Calculated properties

| Formula | Space group | Case | Functional | Remark | Result | observed |
|---|---|---|---|---|---|---|
| Rb4HgP2 | R-3m | - | PET-OMAD-S (machine-learned potential) | - | atomic volume 38.8 Å³/atom | - |
| Zr3NbO8 | P-43m | - | MACE-MPA-0 (machine-learned potential) | without LO-TO splitting | highest-frequency Γ mode without LO–TO splitting 682 cm⁻¹ | - |
| PSeBr | R3m | - | HSE06+D3(BJ) | - | average electron effective mass 0.45 m0 | - |
| CuC4N2H4Cl2 | C2/m | at p = 1.5 GPa | rVV10 | - | lowest optical phonon frequency at Γ (imaginary shown as negative) 100.5 cm⁻¹ | - |
| MgPb3S2Se2 | Pmm2 | - | DFT-PBEsol | without LO-TO splitting | highest-frequency Γ mode without LO–TO splitting 207 cm⁻¹ | - |
| NaAgIn2Se3Te | P1 | - | PBEsol+D3 | - | heat of formation -0.52 eV per atom | - |
| 15R-ZnS | R3m | - | PET-OMat-S+D3(BJ) (machine-learned potential) | - | mean κ_lat (T = 300 K) 33.53 W/m-K; κL perpendicular to c at 300 K 34.47 W/m-K; orientation-averaged phonon thermal conductivity at 300 K for isotopically pure material 37.83 W/m-K | ZnS (phase not stated): thermal conductivity 0.27 W/(cm K) (300 K, pulse method); ZnS (wurtzite, P63mc): thermal conductivity 27 W/(m K) (in the basal plane) |
| Ti2GaN | P63/mmc | on the lattice of Ti2AlN | HISS | - | average DOS within approximately ±0.2 eV of the Fermi level 0.294 states/eV per atom | - |
| SrCaLi2Sn2 | P-3m1 | - | DFT-PBEsol | - | Debye temperature (elastic) 268.0 K | - |
| trigonal BaSi2 | - | - | DFT-r2SCAN | - | a 4.057 Å; c 5.378 Å; D_calc 4.190 g/cc; mean nearest-neighbour distance 2.733 Å; mean nearest-neighbour (NN) distance of silicon for a coordination number of 3 2.443 Å | a = 4.061, c = 5.293 Å (polycrystal, powder XRD), density 4.26 g/cm³ (high-pressure form, EuGe2 type) |
| LiBiSSe | R3m | - | WC | - | computed bandgap 1.16 eV | - |
| CuAu-I Ga0.5Al0.5As | - | at p = 2 GPa | PET-OMat-S (machine-learned potential) | - | atomic volume 23.0 Å³/atom | - |
| TiSiO4 | I-4m2 | - | DFT-HSE06 | doubtful | average electron effective mass 3.55 m0 | - |
| Ti3Pd | Cmcm | - | PET-OMAD-S (machine-learned potential) | - | heat of formation -0.31 eV per atom | - |
| SrCa2O3 | P-3m1 | at p = 12 GPa | DFT-PBEsol | - | lowest optical phonon frequency at Γ (imaginary shown as negative) 140.3 cm⁻¹; average electronic part of the relative permittivity 3.954; polarization-averaged long-wavelength refractive index 1.988; birefringence n∥ − n⊥ relative to the optic axis 0.003 | - |
| KAg2SbSe4 | I-42m | under biaxial strain of -1% in the (100) plane | DFT-HSE06 | - | atomic volume 29.5 Å³/atom | - |
| CuNb3O8 | C2/c | - | HISS | - | computed bandgap 2.48 eV | CuNb3O8 (P21/c): band gap 1.3 eV (300 K) |
| In5NSb4 | I-4 | - | DFT-HSE06 | - | heat of formation -0.07 eV per atom | - |
| Y2SeO5 | Aem2 | using the Bi2SeO5 cell parameters | r²SCAN+rVV10 | - | computed bandgap 4.25 eV | - |
| InGa2P2As | P1 | - | PET-OMAD-S+D3(BJ) (machine-learned potential) | - | atomic volume 21.9 Å³/atom | - |
| ordered Al0.75In0.25Te | I-42m | - | DFT-PBEsol | - | heat of formation -0.09 eV per atom | - |
| TiMnCoGe | F-43m | - | PET-OMat-S (machine-learned potential) | - | bulk modulus B 197 GPa | - |
| ZrS2 | P63mc | under biaxial strain of -1.5% in the (0001) plane | HSE06+D3 | - | computed smallest direct gap 2.541 eV; total energy per atom referenced to zero strain 5.679 meV/atom; mean in-plane normal stress in the tension-positive convention -2.538 GPa | - |
| Al3PAs2 | Pmm2 | - | GFN1-xTB (tight binding) | without LO-TO splitting | highest-frequency Γ mode without LO–TO splitting 418 cm⁻¹ | - |
| Al2In3NAs4 | Cm | - | MACE-MPA-0 (machine-learned potential) | - | atomic volume 23.7 Å³/atom | - |
| BaCaOS | P63mc | - | SevenNet-l3i5 (machine-learned potential) | without LO-TO splitting | highest-frequency Γ mode without LO–TO splitting 548 cm⁻¹ | - |
| Pb3CdS2Se2 | R3m | - | SCAN+rVV10 | - | hole effective mass (harmonic mean over directions) 0.289 m0 | - |
| AlYO3 | P21/m | - | DFT-HSE06 | - | computed bandgap 4.30 eV | - |
| YScGeO5 | C2/c | - | MACE-MPA-0 (machine-learned potential) | - | ω_max(Γ) of the simulation cell 753.2 cm⁻¹ | - |
| K2CdSnS4 | I-4 | - | DFT-HSE06 | - | computed bandgap 2.80 eV | K2CdSnS4 (monoclinic): band gap 2.2 eV |
| BaNiO3 | Pm-3m | - | DFT-r2SCAN | doubtful | degree of spin polarisation around EF -48.74 % | - |
| In2SnSTe2 | P3m1 | - | DFT-HSE06 | without LO-TO splitting | highest-frequency Γ mode without LO–TO splitting 186 cm⁻¹ | - |